formula & space group & system & theory & remark & result & experiment \\
\hline
VMoSi & - & thin (10-10)-oriented layer, around 12 Å in thickness, indices relative to the ordered structure's axes, outermost V exchanged for Zr & HSE06 & - & electron work function 4.43 eV & - \\
ZnV2O4 & I41/amd & - & HSE12 & not the ground state & maximum atom-resolved spin moment 1.665 μB & ordered moment 0.65 μB (for V, 1.8 K, neutron powder diffraction) \\